We ran LDA on wurtzite InN [#186] (+1.5% uniaxial strain parallel to [1-100]) (remark: without LO-TO splitting) and found that its highest-frequency Γ mode without LO–TO splitting is 576 1/cm. In the lab, InN (F-43m) shows a highest zone-centre phonon of 457 cm⁻¹ (film, Raman scattering).

When ordered Sn0.5Ge0.25Si0.25 [#115] (-1.5% biaxial (001) strain at constant perpendicular cell length) is calculated with PET-OMat-S (machine-learned potential) (remark: without LO-TO splitting), the highest-frequency Γ mode without LO–TO splitting is 333 1/cm.

When fluorite-type CoSi2 [#225] (-0.8% biaxial strain parallel to (001)) is calculated with r2SCAN (remark: without LO-TO splitting), the highest-frequency Γ mode without LO–TO splitting is 352 1/cm.

When a sheet of titanium selenide TiSe2 (in-plane strain: +1.5%, biaxial) is calculated with PET-MAD-S 1.6 (machine-learned potential) (remark: without LO-TO splitting), the highest-frequency Γ mode without LO–TO splitting is 303 1/cm.

We ran SevenNet-0 (machine-learned potential) on Mg3InAlO6 [R3m] (remark: without LO-TO splitting) and found that its highest-frequency Γ mode without LO–TO splitting is 732 1/cm.

When tetragonal BaO2 (-0.8% biaxial strain parallel to (100)) is calculated with PBEsol (remark: without LO-TO splitting), the highest-frequency Γ mode without LO–TO splitting is 926 1/cm. Experimentally, unstrained BaO2 (I4/mmm) has a highest zone-centre phonon of 843 cm⁻¹ (powder, Raman).

When the yttrium scandium oxide YScO3 [#156] is calculated with PBEsol (remark: without LO-TO splitting), the highest-frequency Γ mode without LO–TO splitting is 556 1/cm.

We ran PBEsol on hexagonal GaN (+1.5% biaxial (0001) strain at constant perpendicular cell length) (remark: without LO-TO splitting) and found that its highest-frequency Γ mode without LO–TO splitting is 657 1/cm. In experiments on unstrained GaN (P63mc), the highest zone-centre phonon is 692 cm⁻¹ (300 K, inelastic x-ray scattering).

When ordered Sn0.25Si0.75 [#42] (-0.75% biaxial strain parallel to (010)) is calculated with PBE (remark: without LO-TO splitting), the highest-frequency Γ mode without LO–TO splitting is 471 1/cm.

We ran LDA on a sheet of niobium selenide NbSe2 (in-plane strain: +0.75%, biaxial) (remark: without LO-TO splitting) and found that its highest-frequency Γ mode without LO–TO splitting is 292 1/cm.

When Bi2TeSe [P3m1] is calculated with PBE+D3(BJ) (remark: without LO-TO splitting), the highest-frequency Γ mode without LO–TO splitting is 156 1/cm.

We ran rev-vdW-DF2 on TaAsF [P3m1] (remark: doubtful; without LO-TO splitting) and found that its highest-frequency Γ mode without LO–TO splitting is 433 1/cm.

When Rb5PBr2 [#123] is calculated with PET-MAD-S 1.6+D3(BJ) (machine-learned potential) (remark: without LO-TO splitting), the highest-frequency Γ mode without LO–TO splitting is 143 1/cm.

We ran PET-MAD-S 1.6 (machine-learned potential) on Sn7S2Se5 [C2/m] (remark: without LO-TO splitting) and found that its highest-frequency Γ mode without LO–TO splitting is 183 1/cm.

When ZrHfSnSrO6 [#160] is calculated with MACE-MPA-0 (machine-learned potential) (remark: without LO-TO splitting), the highest-frequency Γ mode without LO–TO splitting is 781 1/cm.

We ran LDA on cubic AlP (+0.75% uniaxial strain parallel to [001]) (remark: without LO-TO splitting) and found that its highest-frequency Γ mode without LO–TO splitting is 439 1/cm. Experimentally, unstrained AlP (F-43m) has a zone-centre TO phonon of 54.6 meV (300 K).

When the sodium silver selenide NaAgSe [#129] (-1.5% biaxial strain parallel to (001)) is calculated with LDA (remark: without LO-TO splitting), the highest-frequency Γ mode without LO–TO splitting is 177 1/cm.

When ordered HgS0.2Te0.8 [#139] is calculated with AM05 (remark: without LO-TO splitting), the highest-frequency Γ mode without LO–TO splitting is 228 1/cm.

We ran GFN1-xTB (tight binding) on the cobalt nickel silicide Co3Ni2Si10 [#12] (remark: without LO-TO splitting) and found that its highest-frequency Γ mode without LO–TO splitting is 359 1/cm.

When SrMg2CO [P3m1] (-2.4% biaxial strain in the (10-10) plane, other dimensions held) is calculated with SevenNet-0 (machine-learned potential) (remark: without LO-TO splitting), the highest-frequency Γ mode without LO–TO splitting is 558 1/cm.

We ran PBEsol on CuPt-ordered In0.5Ga0.5P (remark: without LO-TO splitting) and found that its highest-frequency Γ mode without LO–TO splitting is 352 1/cm. In experiments on In0.5Ga0.5P (alloy, F-43m), the highest zone-centre phonon is 372 cm⁻¹ (infrared transmission).

We ran PBEsol on ordered In0.5Ga0.5As0.5Sb0.5 [#25] (remark: without LO-TO splitting) and found that its highest-frequency Γ mode without LO–TO splitting is 222 1/cm.

We ran PET-OMAD-S (machine-learned potential) on the Pd-Cd compound PdCd3 [#221] (remark: without LO-TO splitting) and found that its highest-frequency Γ mode without LO–TO splitting is 175 1/cm.

When ordered Hf0.5Zr0.5O2 [#65] (under uniaxial strain of +3% in the [100] direction, other dimensions fixed) is calculated with PBEsol (remark: without LO-TO splitting), the highest-frequency Γ mode without LO–TO splitting is 755 1/cm.